[DFT (r2SCAN)] Co2MnGe [Fm-3m]: formation enthalpy = -0.27 eV per atom [lab value: formation enthalpy -127 kJ/mol (give or take 0.031, at 298 K, by direct synthesis calorimetry)]
[an independent-particle absorption spectrum (r²SCAN, shifted to HSE06's gap)] beta-NaFeO2-type ZnGeN2: calculated energy of the absorption threshold above the fundamental gap = 0.05 eV, birefringence (λ = 589 nm) = 0.020, 589 nm refractive index = 2.30 [lab value: ZnGeN2 (Pna21): refractive index 2.46 (film, at 632.8 nm, along c, ellipsometry)]
[perturbation theory (r²SCAN)] HgCd4Te5 [R3m]: ε∞ (AMSET input) = 8.7
[r²SCAN, with independent particles] Sc2HfN3 [P-3m1]: extinction coefficient κ of the film at a wavelength of 365 nm = 0.65, n_film(365 nm) = 2.62
[DFT (r2SCAN)] La2SeF4 [R-3m]: electronic contribution to the dielectric constant from r2SCAN = 4.09
[DFT (r2SCAN)] MgAl2SiN4 [Pmn2_1]: density = 3.22 g/cm3, energy above the lowest-energy combination of other phases = 4 meV/atom, cohesive energy (E_coh) = 5.59 eV per atom
[Meep, on r²SCAN+U+rVV10 with the gap of HSE06] V3Si2O8 [P21/c], gap: HSE06, wavelength: 365, period: 100, width: 30, height: 150: wire-grid polarisation extinction ratio for 365 nm light = 0.9 dB, WGP transmittance at 365 nm = 92 %
[r²SCAN+rVV10] AgGe2Te3 [Immm]: calculated energy band gap = 0.00 eV
[DFT (r2SCAN)] Nb8Os [I4/mmm]: formation enthalpy = -0.14 eV per atom
[r²SCAN+rVV10] Cd2AuGaSe4 [Cm]: density = 6.59 g/cm3, energy above the lowest-energy combination of other phases = 109 meV/atom, cohesive energy (E_coh) = 3.03 eV per atom
[DFT (r2SCAN)] YbBr2 [Pnnm]: average volume per atom = 32.8 Å³/atom [lab value: volume 33.46 Å³/atom (diffraction)]
[r²SCAN+rVV10] BaCu [P6_3/mmc]: bulk elastic modulus = 18 GPa
[DFT (r2SCAN)] SnP4O12 [Pbcn]: modulus of rigidity = 20 GPa, Young modulus = 46 GPa
[r²SCAN+rVV10] Hf2ReAg [P4/mmm]: density = 14.72 g/cm3, energy above the lowest-energy combination of other phases = -2 meV/atom, cohesive energy (E_coh) = 6.39 eV per atom, DOS(EF) = 0.73 per eV per atom
[DFT (r2SCAN)] LaYZnAl3 [R3m], spin-orbit: if heavy: phonon-limited electrical resistivity at 300 K in the lowest-resistivity direction = 39.94 micro-ohm cm, resistivity anisotropy ρ_max/ρ_min = 1.04, phonon-limited resistivity at 77 K from the Ziman formula (r2SCAN, including any spin-orbit correction) = 6.69 micro-ohm cm, relative increase in electron-phonon resistivity with temperature at 300 K in r²SCAN (spin-orbit correction included, if any) = 0.360 % per K, Drude momentum relaxation time of electrons at 300 K in r2SCAN, with any spin-orbit coupling correction included = 8.6 fs, bare plasma frequency from the r2SCAN functional, after any correction for spin-orbit effects = 3.75 eV
[r²SCAN+rVV10] Ba5OS4 [I4], (130) face: valence band maximum below the vacuum level = 4.24 eV
[DFT (r2SCAN)] GaGeO2 [R3m]: bulk elastic modulus = 56 GPa
[DFT (r2SCAN)] SrAl2As2O7 [R-3c], temperature: 300: largest principal value of the lattice thermal conductivity tensor at 300 K calculated with the r²SCAN functional = 4.33 W/m·K, isotropic average of the lattice thermal conductivity tensor at 300 K without isotopic disorder (phonon Boltzmann equation, r2SCAN meta-GGA) = 3.72 W/m·K, r2SCAN BTE 4ph share of heat-carrying phonon scattering at T = 300 K = 10.0 %, MFP below which phonons contribute 50% of κ_lat at 300 K (r²SCAN, BTE) = 19.4 nm, r2SCAN-BTE κl ∥ a at 300 K = 4.33 W/m·K, κL along b at 300 K (r2SCAN, phonon BTE) = 4.33 W/m·K
[r²SCAN+U] Cu5O2(AsO4)2 [P-1] (remark: with a line 82% as strong at 819 cm⁻¹): frequency ω of the phonon with the highest infrared intensity = 746 cm-1
[hybrid DFT (HSE06)] AgZn2InSe4 [I-42m]: calculated energy band gap = 1.49 eV
[DFT (r2SCAN)] ThRh5As2 [Immm]: magnetic moment = 0.00 Bohr magnetons per atom
[r²SCAN+U] Li2MnGeO4 [Pmn2_1]: average volume per atom = 11.1 Å³/atom
[DFT (r2SCAN)] Ho5Tl2Sb2 [Cmce], (001) face: vacuum work function = 2.99 eV
[DFT (r2SCAN)] ScIrO4 [P2_1/c]: bulk elastic modulus = 193 GPa